Simulation summary

DFT (PBE) predicts that In1 S4 Sb1 Tl2 (I-42m, No. 121) has a volume of 30 Å³/atom. HSE06 hybrid DFT predicts that Al3 Ga1 O6 (R3, No. 146) has a computed widest gap near the Fermi level of 6.408 eV and a computed gap between filled and empty levels of 6.408 eV. In experiments on Al3 Ga1 O6 (alloy, R-3c), the band gap is 7.88 eV (film, XPS energy-loss onset). DFT (PBE) gives Hf1 S8 Ti2 Zr1 (P2, No. 3) a volume of 21 Å³/atom. r2SCAN meta-GGA predicts that neutral v_C (next to 1 Cr, 3 Ti and 2 V) in C4 Cr1 Ti4 V1 (C2/m, No. 12) (cell size N_atoms = 30) has a density of states within about 0.4 eV of the Fermi level of 0.592 states/eV per atom. DFT (PBE) predicts that rock-salt SrTe (Fm-3m) has a lattice constant a of 6.718 Å. As measured, it has a = 6.66 Å (cF8). RPBE predicts that As1 La4 N3 (Pm-3m, No. 221) has a formation energy of -1.1 eV/atom. DFT (PBEsol) predicts that the Co2 Mo2 Ni1(110) surface (I4/mmm, No. 139) (film thickness 7.4 Å) has a mean distance to the nearest neighbour of 2.408 Å, a distance between the film's outermost nuclei of 5.543 Å and a shortest distance between two atoms of 2.357 Å. HSE06 hybrid DFT predicts that a freestanding sheet of Hf3 Se8 Ti1 has a computed widest gap near the Fermi level of 0.905 eV and a computed gap between filled and empty levels of 0.905 eV. r²SCAN+D3(BJ) gives a freestanding sheet of C1 I1 Y1 (C2/m, No. 12) (1L) a work function of 4.4 eV. DFT (PBE) gives rock salt YN (Fm-3m, No. 225) a shear modulus (Hill average) of 121.0 GPa, a Young's modulus (Hill average) of 289.7 GPa, an elastic constant C11 of 314.6 GPa, an elastic constant C12 of 81.83 GPa, an elastic constant C44 of 124.2 GPa and a Poisson's ratio (Hill average) of 0.197. r²SCAN+D3(BJ) gives the rock salt CdO(001) surface (film thickness 14.1 Å) an electron affinity of 4.8 eV. LDA (VWN) predicts that the Ta(110) surface (Im-3m, No. 229) (film thickness 9.3 Å) (remark: doubtful: it includes the strain energy of another functional's geometry) has a surface energy of 2.6 J/m2. Experiment gives Ta (Im-3m) a mean surface energy of 2.5 J/m² (solid at melting point). PBE+D3(BJ) gives neutral S_Se in Ga2 S1 Se1 (P-6m2, No. 187) (cell size N_atoms = 32) a mean outward shift of the defect site's first shell of neighbours of -0.031 Å and a largest shift of a host atom of 0.031 Å. DFT (PBEsol) gives the (001) surface of SiGe (C2/c) (11.1 Å film, hydrogen-capped) a computed band gap of 1.1 eV. In the lab, Si0.5Ge0.5 (alloy, amorphous) shows an optical gap of 1.45 eV (film, hydrogenated a-Si,Ge:H, about 50 at.% Ge, glow discharge, Tauc plot). DFT-LDA predicts that S_N in Mg2 N4 Si1 Sn1 (I-4, No. 82) (site fraction 1/16) has a lattice constant a of 4.736 Å, a lattice constant c of 8.879 Å, a mean distance from the doped site to its nearest neighbour of 2.181 Å and a change in volume per atom of 4.305 %. DFT (PBEsol) predicts that Na2 O3 Si1 (Cmc2₁, No. 36) has a formation energy of -2.4 eV/atom. When Na2 O3 Si1 (Cmc21) is measured, the formation enthalpy is -1554.9 kJ/mol (298 K). revPBE gives the (100) surface of GeSiN2O (P21) (19.3 Å film) (remark: doubtful: it includes the strain energy of another functional's geometry) a surface energy of 1.6 J/m2. RPBE predicts that a neutral Se vacancy (site 2 of 5) in Hf3SSe5 (Cm) (27-atom cell, from the pure elements) (remark: doubtful: it includes the strain energy of another functional's geometry) has a formation energy of 2.9 eV. PET-OMAD-S (machine-learned potential) predicts that neutral V_Sn (next to 1 C) in C1 Ge2 Sn3 (P3m1, No. 156) (pure-element reservoirs, 24-atom supercell) has a formation energy of 2.0 eV. Stillinger-Weber (force field) predicts that the (010) surface of Zn2SSe (Cm) (9.7 Å film) has a surface energy of 1.0 J/m2. DFT-LDA gives Mg_Al in Al1 Ga3 N4 (Pmc2₁, No. 26) (site fraction 1/4) (remark: doubtful) a net spin moment of the cell of 0.458 μB and a largest spin moment on one atom of 0.095 μB. rev-vdW-DF2 gives a sheet of GeSb2S2Te2 (R3m) (1 layer) a mean distance to the nearest neighbour of 2.825 Å, a height between the outermost atoms of 10.52 Å and a lattice constant a of 4.048 Å. DFT (PBE) gives neutral V_S (next to 1 P) in a sheet of As1 Mn2 P1 S6 (cell size N_atoms = 30) (remark: doubtful) a work function of 4.8 eV. DFT (PBEsol) gives Ga1 In1 Sb2 (P3m1, No. 156) a lowest optical phonon at the zone centre (negative if imaginary) of 30.56 cm⁻¹. r2SCAN meta-GGA gives Sn_As in pyrite-type PdAs₂ (site fraction 1/16) a lattice constant a of 6.064 Å, a mean distance from the doped site to its 4 nearest neighbours of 2.609 Å and a change in volume per atom of 1.808 %. SevenNet-l3i5 (machine-learned potential) predicts that the (010) face of sinoite (Si₂N₂O) (film thickness 5.5 Å) has a surface energy of 2.1 J/m2. SevenNet-l3i5 (machine-learned potential) gives Sb_Ge in diamond-cubic Ge (Fd-3m, No. 227) (site fraction 1/32) a substitution energy of 0.3 eV. MACE-MPA-0+D3(BJ) (machine-learned potential) predicts that the Ga1 In1 N2(11-20) surface (R-3m, No. 166) (film thickness 6.3 Å) has a surface energy of 1.7 J/m2. DFT (PBE) gives the (100) surface of HfZrO4 (Cmmm) (3.5 Å film) a mean distance to the nearest neighbour of 2.059 Å, a distance between the film's outermost nuclei of 2.565 Å and a shortest distance between two atoms of 2.049 Å. r2SCAN meta-GGA gives Al1 As4 In5 P2 (Pmm2, No. 25) a volume of 26 Å³/atom. HSE06 hybrid DFT predicts that a sheet of WZrSe4 has a computed band gap of 0.0 eV. DFT (PBE) predicts that neutral V_Ge (next to 4 Ge) in C1 Ge4 Sn1 (P3m1, No. 156) (cell size N_atoms = 24) has a mean outward shift of the defect site's first shell of neighbours of -0.609 Å and a largest shift of a host atom of 1.923 Å.